DFT (PBE) run on manganite (HMnO2), +2.25% shear, axes [100] and [010] finished: net spin moment = 0.00 μB/atom
BLYP run on olivine lithium iron phosphate, [100] axis strained uniaxially by +1% (remark: not the ground state) finished: net spin moment = 0.57 μB/atom [observed: unstrained LiFePO4 (orthorhombic olivine, Pnma): saturation moment per atom 0.6286 μB (single crystal, in a saturating field, 5 K, pulsed-field magnetization)]
r²SCAN+rVV10 run on CdCl2-type nickel chloride, (0001) in-plane biaxial strain of -3% finished: net spin moment = 0.67 μB/atom
PBE+U run on EuNbF7 [P2_1/m] finished: net spin moment = 0.78 μB/atom